First-principles data

- Ge3SeTe2 in No. 156: rSCAN average electron effective mass 0.23 m₀
- Ni6AlS2 in No. 107: MS1 (remark: doubtful: it includes the strain energy of another functional's geometry) heat of formation -0.35 eV per atom
- Ge4SO7 in R3: DFT-r2SCAN calculated band gap E_g 0.68 eV
- Rb4CdZnSn2 in C2/m: MACE-MPA-0 (machine-learned potential) heat of formation -0.16 eV per atom
- Co2Pd6Ni in No. 69: DFT-r2SCAN atomic volume 13.8 Å³ per atom
- KAuS2 in No. 63: DFT-HSE06 calculated band gap E_g 1.91 eV
- Ca2BiNbO6 in No. 12, -1% strain applied along the [010] axis: DFT-HSE06 atomic volume 13.8 Å³ per atom
- NbMo3Co3 in No. 187, -2.25% strain applied along the [11-20] axis: EV93 D(E) averaged from about 0.2 eV below to about 0.2 eV above E_F 0.985 states/eV per atom
- BaPtP6 in C2/m: PET-OMat-S (machine-learned potential) K_0 45 GPa
- Cr4Al11 in No. 2, at 8 gigapascals: SOGGA (remark: doubtful: the cells may differ in a second way, such as a distortion that only some of them made, so their differences needn't come from the stated change) D(E) averaged from about 0.4 eV below to about 0.4 eV above E_F 0.518 states/eV per atom, maximum site-projected spin moment 0.000 μB
- Cu3AgNb4O12 in No. 1: DFT-PBEsol average electron effective mass 0.96 m₀
- Li5MnPt6 in No. 71, non-spin-polarized: DFT-r2SCAN D(E) averaged from about 0.4 eV below to about 0.4 eV above E_F 0.653 states/eV per atom
- Rb2LiRhF6 in No. 225: SCAN calculated band gap E_g 2.62 eV
- N (nitrogen) in No. 194, at 0.5 gigapascals: HSE06+D3 calculated band gap E_g 9.02 eV [measured: N2 (Pa-3): optical gap 8.5 eV (film, 6 K, VUV absorption)]
- C2H5N11O2 in No. 2: r²SCAN+D3(BJ) (remark: doubtful) hole effective mass (harmonic mean over directions) 8.857 m₀
- NbHf2Te3SSe2 in No. 8: r²SCAN+D3(BJ) D(E) averaged from about 0.2 eV below to about 0.2 eV above E_F 0.417 states/eV per atom, shear modulus (VRH average) 21.00 GPa, Hill-averaged Young's modulus 51.36 GPa, Poisson's ratio (Hill) 0.223
- MnRhCoGe in No. 216: DFT (LDA) (remark: without LO-TO splitting) highest phonon wavenumber at q = 0 (without LO–TO splitting) 259 cm^-1
- Cu2InGaO4 in No. 187: DFT-PBEsol atomic volume 12.3 Å³ per atom
- PuRu2Si2 in No. 69, (001) plane strained biaxially by +3.6%: PBEsol+SOC (remark: not the ground state) D(E) averaged from about 0.4 eV below to about 0.4 eV above E_F 1.463 states/eV per atom, maximum site-projected spin moment 4.435 μB, magnitude of the largest atomic orbital magnetic moment 2.815 μB
- Sc6Cu2ZnAg3 in I4mm: DFT-PBEsol heat of formation -0.30 eV per atom
- Mn2Co3In in No. 164: DFT-PBEsol ρ 9.140 g/cm^3, mean nearest-neighbor separation 2.420 Å, lattice parameter along the a axis 4.082 Å, c-axis lattice parameter 10.11 Å, ⟨d_NN⟩ (In site, 8-fold coordination) 2.548 Å
- Ta2WGe2 in No. 127: DFT-r2SCAN elastic modulus C33 289.0 GPa, elastic modulus C44 136.9 GPa, Poisson's ratio (Hill) 0.288, isotropic aggregate V_P 5.019 km s⁻¹, transverse sound velocity v_t of the polycrystalline aggregate 2.739 km s⁻¹, Debye characteristic temperature from elastic data 360.6 K
- Ta6W in C2/m, +4.5% biaxial strain in the (010) plane: SevenNet-l3i5 (machine-learned potential) atomic volume 18.5 Å³ per atom
- Zr4S6SeTe in No. 156: r²SCAN+rVV10 heat of formation -1.72 eV per atom
- C5N4 in No. 161, (11-20) plane strained biaxially by +3%, remaining dimensions unchanged: rev-vdW-DF2 median photon energy of the optical transitions 7.927 eV, strain energy E_s 1.169 meV/atom, average of the two in-plane principal stresses (tension taken as positive) 0.643 GPa
- NiAs-type titanium monotelluride, at 4.5 gigapascals: DFT-PBEsol atomic volume 19.5 Å³ per atom [measured: TiTe (P63/mmc) at ambient pressure: volume 20.34 Å³/atom (diffraction)]
- ZrGe2SiO8 in No. 65: DFT-PBEsol atomic volume 9.8 Å³ per atom
- KCuSe in No. 129: DFT-PBEsol calculated band gap E_g 0.26 eV
- Ce2CuRuSi2 in No. 115, (001) plane strained biaxially by -0.75%: SevenNet-l3i5 (machine-learned potential) strain energy E_s 0.962 meV/atom, average of the two in-plane principal stresses (tension taken as positive) -1.066 GPa
- CoIn in No. 221: DFT-PBEsol K_0 150 GPa
- Mg2SnCdSe4 in No. 12: PET-MAD-S 1.6 (machine-learned potential) atomic volume 22.9 Å³ per atom
- Pb3SSe2 in No. 164: DFT-PBEsol frequency of the lowest Γ-point optical mode (negative values denote imaginary frequencies) 43.57 cm^-1